Calculations on NbWRe (space group Cmme) (2 + 2 superlattice) with MACE-MPA-0 (machine-learned potential) yield a polycrystalline shear modulus in the Voigt-Reuss-Hill approximation of 128.8 GPa, a Hill-averaged Young's modulus of 343.5 GPa, a ν$_{H}$ of 0.334, a speed of sound (longitudinal, polycrystalline) of 5.733 km/s, a transverse elastic wave velocity in the polycrystal of 2.862 km/s and an elastic-constant Debye temperature T$_{D}$ of 377.0 K. Calculations on Sn$_{2}$ZrHfS$_{4}$Se$_{4}$ (space group P3m1) (2 + 2 superlattice) with LDA yield an electron effective mass of 0.53 m0. With LDA, we obtain for HgCd$_{3}$S$_{2}$Te$_{2}$ (space group P3m1) a formation energy from the elements of -0.4 eV per atom. With PBE, we obtain for anatase HfO$_{2}$ (space group I4$_{1}$/amd) a maximum zone-centre phonon frequency ω$_{max}$ of the modelled cell of 636.3 cm^-1. Calculations on C15 HfFe2 (space group Fd-3m) with PBE yield a near-E$_{F}$ spin polarization of -9.17 % and a largest local spin magnetic moment μ$_{spin}$ of 1.875 μB. With PBE+D3(BJ), we obtain for HfSTe (space group P3m1) a formation energy from the elements of -1.2 eV per atom. With PBE, we obtain for a two-dimensional crystal of WSSe (two layers, turned 180°, S over Se) a theoretical band-gap energy of 1.1 eV. Calculations on Ta2CN (space group Pmm2) with PBE yield a ρ of 14.34 g/cm³, an average nearest-neighbor distance of 2.242 angstrom, a unit-cell parameter a of 2.881 angstrom, a b of 3.004 angstrom, a cell length c of 5.192 angstrom and a mean separation ⟨d⟩ between tantalum and its 6 closest neighbors of 2.253 angstrom. With PBE+D3(BJ), we obtain for a two-dimensional crystal of VS$_{2}$ a formation energy from the elements of -0.9 eV per atom. With r2SCAN, we obtain for SnCsIBr$_{2}$ perovskite (space group P4/mmm) an electron effective mass of 0.09 m0. Calculations on MoWN2 (space group P3m1) (4 + 4 superlattice) with PBE yield a ρ of 12.55 g/cm³, an average nearest-neighbor distance of 2.165 angstrom, a unit-cell parameter a of 2.859 angstrom, a cell length c of 23.01 angstrom, a mean separation ⟨d⟩ between molybdenum and its 6 closest neighbors of 2.189 angstrom and a mean separation ⟨d⟩ between tungsten and its 6 closest neighbors of 2.190 angstrom. With r2SCAN, we obtain for a two-dimensional crystal of InSe (two layers, turned 180°, Se over a hollow) an electron affinity of 4.5 eV. Calculations on a two-dimensional crystal of HfSe$_{2}$ with PBE+D3(BJ) yield a formation energy from the elements of -1.1 eV per atom. Calculations on Fe2NiPtB4 (space group Pm) (1 + 1 superlattice) with PBEsol yield a net magnetic moment μ of 0.0 Bohr magnetons per atom. With MACE-MPA-0 (machine-learned potential), we obtain for A-type Y$_{2}$O$_{3}$ (space group P-3m1) a formation energy from the elements of -3.6 eV per atom. When Y2O3 (Ia-3) is measured, the formation enthalpy is -1906.7 kJ/mol. With revPBE+D3(BJ), we obtain for a two-dimensional crystal of BiSbSe$_{2}$Te (two layers, turned 180°, Se over Se) an interlayer binding energy of the bilayer of 0.312 J/m². With r²SCAN+SOC, we obtain for SnIn$_{3}$PdCuAu$_{2}$ (space group Pmm2) (3 + 3 superlattice) a D(E) averaged from about 0.4 eV below to about 0.4 eV above E$_{F}$ of 0.347 states/eV per atom. Calculations on a two-dimensional crystal of SnS$_{2}$ (two layers, turned 180°, S over a deeper S) with LDA yield an interlayer binding energy of the bilayer of 0.173 J/m². Calculations on HgMgS2 (space group P63mc) with PET-OMat-S (machine-learned potential) yield a formation energy from the elements of -0.8 eV per atom. With WC, we obtain for GdC (space group Fm-3m) a net magnetic moment μ of 3.4 Bohr magnetons per atom. Calculations on SiGeO$_{4}$ (space group F-43m) (1 + 1 superlattice) with rigid-ion Morse (force field) yield an atomic volume of 19 Å^3/atom. Calculations on Ag$_{2}$O (space group Fm-3m) with MACE-MPA-0 (machine-learned potential) yield a formation energy from the elements of 0.0 eV per atom. Measurements on Ag2O (Pn-3m) find a formation enthalpy of -31.1 kJ/mol (298.15 K). With GLLB-SC, we obtain for a two-dimensional crystal of WS$_{2}$ (two layers, parallel, S over S) a theoretical E$_{g}$^dir of 2.526 eV. Calculations on AgAuNbTaSc$_{2}$ (space group Cm) (2 + 2 superlattice) with r2SCAN yield a D(E) averaged from about 0.4 eV below to about 0.4 eV above E$_{F}$ of 0.672 states/eV per atom. With SevenNet-0 (machine-learned potential), we obtain for Sb (space group P6/mmm) an atomic volume of 29 Å^3/atom. Measurements on Sb (R-3m) find a volume of 29.99 Å³/atom (78 K, diffraction). Calculations on NbVTaCN$_{2}$ (space group Amm2) (2 + 2 superlattice) with r2SCAN yield an atomic volume of 11 Å^3/atom. With LDA, we obtain for a sheet of Bi2SeTe2 a formation energy from the elements of -0.2 eV per atom. With MACE-MPA-0 (machine-learned potential), we obtain for InAlPBi (space group P3m1) a formation energy from the elements of -0.1 eV per atom. Calculations on a two-dimensional crystal of NbSe$_{2}$ (two layers, parallel, Se over Se) with LDA yield a theoretical band-gap energy of 0.0 eV. Calculations on Y$_{2}$AgRbF$_{8}$ (space group P2/m) (1 + 1 superlattice) with LDA yield a formation energy from the elements of -3.7 eV per atom. With HSE06, we obtain for 2H-MnBaO$_{3}$ (space group P6$_{3}$/mmc) (remark: not the ground state) a largest local spin magnetic moment μ$_{spin}$ of 2.940 μB. When MnBaO3 (P63/mmc) is measured, the ordered moment is 1.31 μB (for Mn, 1.7 K, neutron powder diffraction). Calculations on VAl$_{2}$SbO$_{8}$ (space group P3m1) (1 + 1 superlattice) with AM05 (remark: doubtful: it includes the strain energy of another functional's geometry) yield a formation energy from the elements of -2.2 eV per atom.